Boltzmann equation in PET-MAD, on a structure that the potential relaxed and DFT didn't run on RbZnAuTe2 in Pbcm, temperature: 300 finished: share of the lattice thermal conductivity that is tunnelling between modes at 300 K by the Boltzmann equation in a learned potential = 27.99 %, share of the heat-carrying phonons' scattering that is by four-phonon collisions at 300 K by the Boltzmann equation in a learned potential = 21.6 %, free path beyond which half of the heat is carried at 300 K by the Boltzmann equation in a learned potential = 5.8 nm, lattice thermal conductivity along a at 300 K by the Boltzmann equation in a learned potential = 0.50 W/(m K), lattice thermal conductivity along b at 300 K by the Boltzmann equation in a learned potential = 0.21 W/(m K), lattice thermal conductivity along c at 300 K by the Boltzmann equation in a learned potential = 0.44 W/(m K)
Boltzmann equation in PET-MAD, on a structure that the potential relaxed and DFT didn't run on CuPd4O5 in Ama2, temperature: 300 finished: share of the lattice thermal conductivity that is tunnelling between modes at 300 K by the Boltzmann equation in a learned potential = 2.00 %, share of the heat-carrying phonons' scattering that is by four-phonon collisions at 300 K by the Boltzmann equation in a learned potential = 8.0 %, free path beyond which half of the heat is carried at 300 K by the Boltzmann equation in a learned potential = 91.0 nm, lattice thermal conductivity along a at 300 K by the Boltzmann equation in a learned potential = 35.78 W/(m K), lattice thermal conductivity along b at 300 K by the Boltzmann equation in a learned potential = 29.00 W/(m K), lattice thermal conductivity along c at 300 K by the Boltzmann equation in a learned potential = 34.94 W/(m K)
Boltzmann equation in PET-MAD, on a structure that the potential relaxed and DFT didn't run on LiAlO2 in P-4m2, temperature: 300, grain: 20 finished: share of the lattice thermal conductivity that is tunnelling between modes at 300 K by the Boltzmann equation in a learned potential = 0.20 %, share of the heat-carrying phonons' scattering that is by four-phonon collisions at 300 K by the Boltzmann equation in a learned potential = 4.3 %, free path beyond which half of the heat is carried at 300 K by the Boltzmann equation in a learned potential = 59.0 nm, lattice thermal conductivity along a at 300 K by the Boltzmann equation in a learned potential = 108.53 W/(m K), lattice thermal conductivity along b at 300 K by the Boltzmann equation in a learned potential = 108.53 W/(m K), lattice thermal conductivity along c at 300 K by the Boltzmann equation in a learned potential = 36.17 W/(m K) [experiment: LiAlO2 (P41212): thermal conductivity = 13.5 W/(m K) (300 K, experimental value quoted from Ortiz et al.)]
Boltzmann equation in PET-MAD, on a structure that the potential relaxed and DFT didn't run on CaVAsO6 in P312, temperature: 300 finished: share of the lattice thermal conductivity that is tunnelling between modes at 300 K by the Boltzmann equation in a learned potential = 9.67 %, share of the heat-carrying phonons' scattering that is by four-phonon collisions at 300 K by the Boltzmann equation in a learned potential = 9.6 %, free path beyond which half of the heat is carried at 300 K by the Boltzmann equation in a learned potential = 17.4 nm, lattice thermal conductivity along a at 300 K by the Boltzmann equation in a learned potential = 5.91 W/(m K), lattice thermal conductivity along b at 300 K by the Boltzmann equation in a learned potential = 5.91 W/(m K), lattice thermal conductivity along c at 300 K by the Boltzmann equation in a learned potential = 3.39 W/(m K)
Boltzmann equation in PET-MAD, on a structure that the potential relaxed and DFT didn't run on Be3GeP2S2 in P-4m2, temperature: 300 finished: share of the lattice thermal conductivity that is tunnelling between modes at 300 K by the Boltzmann equation in a learned potential = 0.14 %, share of the heat-carrying phonons' scattering that is by four-phonon collisions at 300 K by the Boltzmann equation in a learned potential = 3.7 %, free path beyond which half of the heat is carried at 300 K by the Boltzmann equation in a learned potential = 148.6 nm, lattice thermal conductivity along a at 300 K by the Boltzmann equation in a learned potential = 70.75 W/(m K), lattice thermal conductivity along b at 300 K by the Boltzmann equation in a learned potential = 70.75 W/(m K), lattice thermal conductivity along c at 300 K by the Boltzmann equation in a learned potential = 28.30 W/(m K)
Boltzmann equation in PET-MAD, on a structure that the potential relaxed and DFT didn't run on BaCdTe2 in C2/c, temperature: 300 finished: share of the lattice thermal conductivity that is tunnelling between modes at 300 K by the Boltzmann equation in a learned potential = 48.96 %, share of the heat-carrying phonons' scattering that is by four-phonon collisions at 300 K by the Boltzmann equation in a learned potential = 11.5 %, free path beyond which half of the heat is carried at 300 K by the Boltzmann equation in a learned potential = 7.5 nm, lattice thermal conductivity along a at 300 K by the Boltzmann equation in a learned potential = 0.33 W/(m K), lattice thermal conductivity along b at 300 K by the Boltzmann equation in a learned potential = 0.32 W/(m K), lattice thermal conductivity along c at 300 K by the Boltzmann equation in a learned potential = 0.39 W/(m K)
Boltzmann equation in PET-MAD, on a structure that the potential relaxed and DFT didn't run on Ga3O3N in R-3m, temperature: 300 finished: share of the lattice thermal conductivity that is tunnelling between modes at 300 K by the Boltzmann equation in a learned potential = 4.17 %, share of the heat-carrying phonons' scattering that is by four-phonon collisions at 300 K by the Boltzmann equation in a learned potential = 11.9 %, free path beyond which half of the heat is carried at 300 K by the Boltzmann equation in a learned potential = 97.6 nm, lattice thermal conductivity along a at 300 K by the Boltzmann equation in a learned potential = 14.01 W/(m K), lattice thermal conductivity along b at 300 K by the Boltzmann equation in a learned potential = 14.01 W/(m K), lattice thermal conductivity along c at 300 K by the Boltzmann equation in a learned potential = 16.81 W/(m K)
Boltzmann equation in PET-MAD, on a structure that the potential relaxed and DFT didn't run on CsK2GaOS2 in P21/c, temperature: 300 finished: share of the lattice thermal conductivity that is tunnelling between modes at 300 K by the Boltzmann equation in a learned potential = 50.21 %, share of the heat-carrying phonons' scattering that is by four-phonon collisions at 300 K by the Boltzmann equation in a learned potential = 17.9 %, free path beyond which half of the heat is carried at 300 K by the Boltzmann equation in a learned potential = 2.5 nm, lattice thermal conductivity along a at 300 K by the Boltzmann equation in a learned potential = 0.50 W/(m K), lattice thermal conductivity along b at 300 K by the Boltzmann equation in a learned potential = 0.37 W/(m K), lattice thermal conductivity along c at 300 K by the Boltzmann equation in a learned potential = 0.47 W/(m K)
Boltzmann equation in PET-MAD, on a structure that the potential relaxed and DFT didn't run on pirquitasite (Ag2ZnSnS4) in I-4, temperature: 300 finished: share of the lattice thermal conductivity that is tunnelling between modes at 300 K by the Boltzmann equation in a learned potential = 14.94 %, share of the heat-carrying phonons' scattering that is by four-phonon collisions at 300 K by the Boltzmann equation in a learned potential = 28.9 %, free path beyond which half of the heat is carried at 300 K by the Boltzmann equation in a learned potential = 10.2 nm, lattice thermal conductivity along a at 300 K by the Boltzmann equation in a learned potential = 0.79 W/(m K), lattice thermal conductivity along b at 300 K by the Boltzmann equation in a learned potential = 0.79 W/(m K), lattice thermal conductivity along c at 300 K by the Boltzmann equation in a learned potential = 0.70 W/(m K)
Boltzmann equation in PET-MAD, on a structure that the potential relaxed and DFT didn't run on LaZnAsO in P4/nmm, temperature: 300 finished: share of the lattice thermal conductivity that is tunnelling between modes at 300 K by the Boltzmann equation in a learned potential = 2.48 %, share of the heat-carrying phonons' scattering that is by four-phonon collisions at 300 K by the Boltzmann equation in a learned potential = 6.3 %, free path beyond which half of the heat is carried at 300 K by the Boltzmann equation in a learned potential = 21.6 nm, lattice thermal conductivity along a at 300 K by the Boltzmann equation in a learned potential = 7.55 W/(m K), lattice thermal conductivity along b at 300 K by the Boltzmann equation in a learned potential = 7.55 W/(m K), lattice thermal conductivity along c at 300 K by the Boltzmann equation in a learned potential = 2.46 W/(m K)
Boltzmann equation in PET-MAD, on a structure that the potential relaxed and DFT didn't run on Bi2Nb3Te5 in I-43m, temperature: 300 finished: share of the lattice thermal conductivity that is tunnelling between modes at 300 K by the Boltzmann equation in a learned potential = 2.74 %, share of the heat-carrying phonons' scattering that is by four-phonon collisions at 300 K by the Boltzmann equation in a learned potential = 1.9 %, free path beyond which half of the heat is carried at 300 K by the Boltzmann equation in a learned potential = 82.9 nm, lattice thermal conductivity along a at 300 K by the Boltzmann equation in a learned potential = 5.81 W/(m K), lattice thermal conductivity along b at 300 K by the Boltzmann equation in a learned potential = 5.81 W/(m K), lattice thermal conductivity along c at 300 K by the Boltzmann equation in a learned potential = 5.81 W/(m K)
Boltzmann equation in PET-MAD, on a structure that the potential relaxed and DFT didn't run on BeSi2O5 in Ccc2, temperature: 300 finished: share of the lattice thermal conductivity that is tunnelling between modes at 300 K by the Boltzmann equation in a learned potential = 7.41 %, share of the heat-carrying phonons' scattering that is by four-phonon collisions at 300 K by the Boltzmann equation in a learned potential = 15.5 %, free path beyond which half of the heat is carried at 300 K by the Boltzmann equation in a learned potential = 25.7 nm, lattice thermal conductivity along a at 300 K by the Boltzmann equation in a learned potential = 7.89 W/(m K), lattice thermal conductivity along b at 300 K by the Boltzmann equation in a learned potential = 7.05 W/(m K), lattice thermal conductivity along c at 300 K by the Boltzmann equation in a learned potential = 9.42 W/(m K)